Calculated properties

r²SCAN predicts that lanthanum replacing calcium in Ca2NI (P63/mmc) (1/16 substitution) has a theoretical widest gap near the Fermi level of 2.518 eV and a theoretical gap between filled and empty levels of 0.000 eV. HSE predicts that K2Cu3Ge5O14 (P-1) has a theoretical widest gap near the Fermi level of 3.531 eV, a theoretical gap between filled and empty levels of 3.531 eV and a largest spin moment on one atom of 0.759 μB. HSE predicts that indium replacing cadmium (next to 4 Se) in Cd3Zn2Se2Te3 (Cm) (1/9 substitution) has a theoretical widest gap near the Fermi level of 0.554 eV and a theoretical gap between filled and empty levels of 0.000 eV. Measurements on Ba3Fe3Si2NbO14 (P321) find an ordered moment of 4.04 μB (for Fe, at 1.5 K, by neutron diffraction, on a powder). HSE predicts that Ba3Fe3Si2NbO14 (P321) (remark: not the ground state) has a theoretical widest gap near the Fermi level of 3.646 eV, a theoretical gap between filled and empty levels of 3.646 eV and a largest spin moment on one atom of 3.995 μB. When undoped LiTaO3 (R3c) is measured, the band gap is 4.8 eV (powder, UV-vis diffuse reflectance). HSEsol gives Co substituting for Li in ferroelectric LiTaO3 (R3c) (1 in 8) (remark: doubtful) a theoretical widest gap near the Fermi level of 1.782 eV. BLYP gives zirconium replacing niobium in Nb4Co5Sb5 (I-4) (1/8 substitution) a theoretical widest gap near the Fermi level of 1.028 eV and a theoretical gap between filled and empty levels of 0.000 eV. MS-PBEl predicts that Ti substituting for Bi in LuBiO3 (Pnma) (25% Ti) has a theoretical widest gap near the Fermi level of 1.390 eV and a theoretical gap between filled and empty levels of 0.465 eV. HSE gives neutral antisite magnesium on the cadmium sublattice (site 1 of 3) in MgCd5Te6 (P-4m2) (24-atom simulation cell) a theoretical widest gap near the Fermi level of 1.844 eV and a theoretical gap between filled and empty levels of 1.844 eV. HISS gives strontium replacing barium (site 2 of 2) in Ba2MnO3 (C2/c) (1/8 substitution) (remark: not the ground state) a theoretical widest gap near the Fermi level of 3.494 eV, a theoretical gap between filled and empty levels of 3.494 eV, a net spin moment of the cell of 20 μB and a largest spin moment on one atom of 4.187 μB. HISS predicts that Mn substituting for Ta in M-type LuTaO4 (C2/c) (1 in 4) has a theoretical widest gap near the Fermi level of 3.449 eV, a theoretical gap between filled and empty levels of 3.449 eV, a net spin moment of the cell of 2 μB and a largest spin moment on one atom of 1.890 μB. vdW-DF-C09 gives neutral antisite tellurium on the cadmium sublattice (site 2 of 3) in PbCdSeTe (P1) (36-atom simulation cell) a theoretical widest gap near the Fermi level of 0.278 eV and a theoretical gap between filled and empty levels of 0.278 eV. When undoped SiO2 (quartz, P3121) is measured, the band gap is 9.0 eV (approximate). HSE predicts that palladium replacing silicon in alpha-quartz SiO2 (P3221) (1/18 substitution) has a theoretical widest gap near the Fermi level of 3.775 eV and a theoretical gap between filled and empty levels of 2.370 eV. r²SCAN predicts that neutral antisite phosphorus on the arsenic sublattice (site 1 of 3) in Al6PAs3Sb2 (Pm) (24-atom simulation cell) has a theoretical widest gap near the Fermi level of 1.138 eV and a theoretical gap between filled and empty levels of 1.138 eV. DD-RSH-CAM gives CdGa4O7 (C2/c) a theoretical widest gap near the Fermi level of 5.751 eV and a theoretical gap between filled and empty levels of 5.751 eV. optB88-vdW gives Mg3Hf2TiN6 (C2/m) a theoretical widest gap near the Fermi level of 0.956 eV and a theoretical gap between filled and empty levels of 0.956 eV. HSE gives a neutral H interstitial in InGa3P2As2 (P-4m2) (32-atom cell) a theoretical widest gap near the Fermi level of 1.173 eV and a theoretical gap between filled and empty levels of 0.000 eV. HSE gives Ga2PSb (P1) a theoretical widest gap near the Fermi level of 0.830 eV and a theoretical gap between filled and empty levels of 0.830 eV. LDA predicts that a neutral interstitial copper atom in SnGe7Se7Te (Pm) (32-atom simulation cell) has a theoretical widest gap near the Fermi level of 0.492 eV and a theoretical gap between filled and empty levels of 0.000 eV. Experiment gives undoped Ba3V2O8 (rhombohedral, R-3m) an optical gap of 4.0 eV (fundamental absorption boundary, optical absorption). evGW0@r2SCAN predicts that Zr substituting for Ba (6-fold site) in Ba3V2O8 (R-3m) (16.7% Zr) (remark: doubtful: the cells may differ in a second way, such as a distortion that only some of them made, so their differences needn't come from the stated change) has a theoretical widest gap near the Fermi level of 3.274 eV and a theoretical gap between filled and empty levels of 3.274 eV. Experiment gives undoped ZnS (cubic, F-43m) a band gap of 3.68 eV (298 K). GGA-PBEsol gives Bi substituting for S (site 7 of 8) in ZnS (P3m1) (1 in 24) (remark: doubtful: the moment doesn't fit the electron count, so bands are partly filled on this k-mesh) a theoretical widest gap near the Fermi level of 0.898 eV and a theoretical gap between filled and empty levels of 0.000 eV. LDA predicts that GeSi7 (Pmma) has a theoretical widest gap near the Fermi level of 0.400 eV and a theoretical gap between filled and empty levels of 0.400 eV. HSE predicts that sodium replacing silver (5-fold site) in Ag6SiSO8 (I41/amd) (1/12 substitution) (remark: doubtful) has a theoretical widest gap near the Fermi level of 1.315 eV. When undoped LaBr3 (P63/m) is measured, the optical gap is 5.4 eV (10 K, synchrotron luminescence excitation spectra). r²SCAN predicts that oxygen replacing bromine in hexagonal LaBr3 (P63/m) (5.56% O doping) has a theoretical widest gap near the Fermi level of 3.681 eV and a theoretical gap between filled and empty levels of 0.000 eV. HSE predicts that a neutral fluorine vacancy (3-fold site) in BaLaF5 (C2/c) (28-atom simulation cell) has a theoretical widest gap near the Fermi level of 6.585 eV, a theoretical gap between filled and empty levels of 1.512 eV, a net spin moment of the cell of 1 μB and a largest spin moment on one atom of 0.072 μB.